Calculated properties

At the PBEsol level, intermetallic TiCuAl2 [R3m] shows a lattice constant a of 2.781 Å, a lattice constant c of 26.61 Å, a density of 4.621 g/cm³ and a mean distance to the nearest neighbour of 2.661 Å.

According to HSE03, GeTiO4 [P321] (at the lattice parameters of GeSiO4) has a calculated band gap of 5.3 eV.

As measured, LaTaO4 (Cmc21) has a volume of 13.70 Å³/atom (diffraction). According to SevenNet-l3i5 (machine-learned potential), orthorhombic lanthanum tantalate has a volume of 14 Å³/atom.

At the r2SCAN level, Zn4Te3Se [P-43m] shows a mean electron effective mass of 0.12 m_e.

As measured, Tl3AsS3 (R3m) has a = 9.571, c = 6.989 Å (single crystal, single-crystal diffraction) and a density of 7.1 g/cm³ (ellisite, synthetic). According to r2SCAN, ellisite (Tl3AsS3) has a lattice constant a of 9.701 Å, a lattice constant c of 7.109 Å, a density of 6.743 g/cm³ and a mean distance to the nearest neighbour of 2.596 Å.

According to PBEsol, the indium gallium aluminum phosphide InGa4AlP6 [R3] (under biaxial strain of +2% in the (0001) plane) (remark: doubtful) has a static dielectric constant of 13.

At the PBEsol level, Sn2STe [Pmmn] shows a calculated band gap of 0.0 eV.

According to PBE, intermetallic TaIrCo2 [P4/mmm] ([110]–[001] shear strain: +1.12%) has a lowest optical phonon at the zone centre (negative if imaginary) of 122.7 cm⁻¹.

According to MACE-MPA-0 (machine-learned potential), the tantalum tungsten nitride Ta2W3N5 [Cm] has a bulk modulus of 381 GPa.

According to PET-OMat-S (machine-learned potential), wurtz-stannite copper zinc silicon sulfide (under biaxial strain of -3.6% in the (001) plane) has an energy relative to the unstrained cell of 24.53 meV/atom and a mean in-plane stress, positive in tension of -6.102 GPa.

At the PBEsol level, Ge3Si3N8 [C2] (+3% biaxial strain in the (100) plane) shows a calculated smallest direct gap of 2.777 eV.

According to MACE-MPA-0 (machine-learned potential), CuScOSe [Pmm2] (at the lattice parameters of ScCuOTe) (remark: doubtful: it relaxed to a cell whose proportions differ from the given one's by over 8%) has a lowest optical phonon at the zone centre (negative if imaginary) of 71.55 cm⁻¹.

According to PET-OMat-S (machine-learned potential), Heusler ScCu2In [Fm-3m] has a shear modulus (Hill average) of 46.19 GPa, a Young's modulus (Hill average) of 119.4 GPa, an elastic constant C11 of 128.2 GPa, an elastic constant C12 of 80.01 GPa, an elastic constant C44 of 71.27 GPa and a Poisson's ratio (Hill average) of 0.293.

At the PBE+U level, intermetallic Eu3Ni6Au2 [Im-3m] shows a net magnetic moment of 1.9 μB/atom.

At the PBEsol level, Na2Si2Se5 [Cmcm] shows a longest distance from Na to its first shell of neighbours of 3.143 Å.

At the PBE level, In4S3Se3 [R32] (under biaxial strain of -1.2% in the (10-10) plane) shows a lowest optical phonon at the zone centre (negative if imaginary) of 47.64 cm⁻¹.

According to GW (G0W0 from PBE), Bi2S2ICl [Pmn21] has a calculated smallest direct gap of 2.725 eV.

At the PBEsol level, the indium gallium magnesium oxide InGaMgO4 [R3m] (under uniaxial strain of +0.5% in the [0001] direction) shows a volume of 12 Å³/atom.

According to PBE, the tin iron niobium oxide Sn2FeNbO6 [Pmm2] has a net magnetic moment of 0.5 μB/atom.

According to WC, Cs5Sr2As3 [I4/mmm] (+0.75% biaxial strain in the (100) plane) has a volume of 40 Å³/atom.

According to PBE+SOC, Hg3Ca3As2P [P-6] has a density of states within about 0.2 eV of the Fermi level of 0.391 states/eV per atom.

According to PBEsol, intermetallic CoCuAl2 [P4/mmm] has a formation energy of -0.4 eV/atom.

When Ho2O2Se (P-3m1) is measured, the volume is 16.98 Å³/atom (diffraction). According to PET-OMat-S (machine-learned potential), Ho2O2Se [P-3m1] has a volume of 17 Å³/atom.

According to PBEsol, the aluminum gallium tungsten oxide Al3Ga3WO12 [R3] (P = 6 GPa) has a calculated band gap of 3.1 eV.

According to WC, platinum has a density of states within about 0.2 eV of the Fermi level of 1.783 states/eV per atom and a mean Fermi velocity of 4.367 10⁵ m/s.

Experimentally, LiInS2 (Pna21) has a volume of 22.43 Å³/atom (diffraction). According to PET-MAD-S 1.6 (machine-learned potential), LiInS2 [P3m1] has a volume of 23 Å³/atom.

According to PBEsol, SnGeSi2O8 [P1] (under biaxial strain of +1.2% in the (001) plane) has an energy relative to the unstrained cell of -0.021 meV/atom and a mean in-plane stress, positive in tension of 0.335 GPa.

When unstrained CaTe (Fm-3m) is measured, the volume is 31.93 Å³/atom (diffraction). According to PBEsol, B1 calcium telluride (under uniaxial strain of +1% in the [001] direction) has a volume of 31 Å³/atom.

Measurements on unstrained AgTaO3 (R3c) find a volume of 12.10 Å³/atom (diffraction). According to PBEsol, silver tantalate [R-3c] (under uniaxial strain of +0.75% in the [0001] direction) has a volume of 12 Å³/atom.

At the HSE06 level, CuScSTe [Pmm2] (under uniaxial strain of -1% in the [001] direction) (remark: doubtful: the gap is so narrow that the bands may be crossed or inverted) shows a calculated smallest direct gap of 0.432 eV.

At the MACE-MPA-0 (machine-learned potential) level, the magnesium lanthanum tantalum oxide Mg2LaTaO6 [R-3] (under biaxial strain of -1% in the (0001) plane) shows a volume of 13 Å³/atom.

In experiments on Si0.5Ge0.5 (alloy, amorphous), the optical gap is 1.45 eV (film, hydrogenated a-Si,Ge:H, about 50 at.% Ge, glow discharge, Tauc plot). At the r2SCAN+rVV10 level, SiGe [R3m] shows a calculated band gap of 0.6 eV.